Calculated properties

[DFT-PBE] LaPt [Cmcm]: mean atomic volume = 25 Å³/atom
[DFT-PBEsol] Ti₃C₂Ge MAX phase, -0.75% isotropic strain within the (0001) plane: lattice strain Δd/d0 of the (0001) planes = 0.425 %
[PBE+D3(BJ)] InAlS₃ [Cm], -2% uniaxial strain parallel to [010]: static relative permittivity = 22
[PBE+D4] ordered In₀.₅Ga₀.₅N [P4̄m2], +3% uniaxial strain parallel to [110]: computed lowest direct bandgap = 0.207 eV [expt.: In0.5Ga0.5N (alloy, wurtzite, P63mc): band gap 1.75 eV (film, 295 K, optical absorption)]